Calculated properties

Ta2VO6 (#136)
functional: PBE+U
volume: 12.0 Å³ per atom
observed: volume 11.05 Å³/atom (diffraction)

NiO (nickelous oxide) (#166)
functional: LDA+U
volume: 8.3 Å³ per atom
observed: NiO (Fm-3m): volume 9.11 Å³/atom (diffraction)

CdZnS2 (P3m1)
functional: Stillinger-Weber (force field)
volume: 22.1 Å³ per atom

Cd2Pb (P63/mmc), at 6 GPa
functional: r2SCAN
volume: 23.4 Å³ per atom

InI (P63/mmc)
functional: r2SCAN
volume: 53.1 Å³ per atom
observed: InI (Cmcm): volume 37.35 Å³/atom (diffraction)

ordered Sn0.4Ge0.6Se (#12), (001)-plane biaxial strain: +1%
functional: PBEsol
volume: 23.6 Å³ per atom

NiCu7 (Cmmm)
functional: LDA
volume: 10.9 Å³ per atom

NbTe4 (niobium tetratelluride) (#124)
functional: PBE
volume: 30.3 Å³ per atom
observed: volume 28.88 Å³/atom (diffraction)

anatase titanium(IV) oxide (#141), (001)-plane biaxial strain: +3%
functional: PBE
volume: 11.9 Å³ per atom
observed: unstrained TiO2 (I41/amd): volume 11.35 Å³/atom (298 K, diffraction)

TiTaO4 (#65)
functional: SevenNet-l3i5 (machine-learned potential)
volume: 11.5 Å³ per atom

ordered In0.25Ga0.75Sb (#215)
functional: PET-OMAD-S (machine-learned potential)
volume: 30.0 Å³ per atom

rock-salt LiCl (Fm-3m), +2% biaxial strain in the (111) plane
functional: SevenNet-0 (machine-learned potential)
volume: 17.4 Å³ per atom
observed: unstrained LiCl (Fm-3m): volume 17.00 Å³/atom (diffraction)